rocksalt CsF by r2SCAN, at 300 K with vibrations -> mean atomic volume 28 A^3/atom; vs experimental value: volume = 27.11 Å³/atom (diffraction)
rhombohedral LaAlO3 (R-3c) by BEEF-vdW -> mean atomic volume 11 A^3/atom; vs experimental value: volume = 10.85 Å³/atom (diffraction)
Y-Ga compound YGa (Cmcm, No. 63) by MS2 -> mean atomic volume 24 A^3/atom; vs experimental value: volume = 23.79 Å³/atom (diffraction)
calcium carbide CaC2 (I4/mmm, No. 139) by GGA-PBEsol -> mean atomic volume 15 A^3/atom; vs experimental value: CaC2 (P-1): volume = 16.32 Å³/atom (diffraction)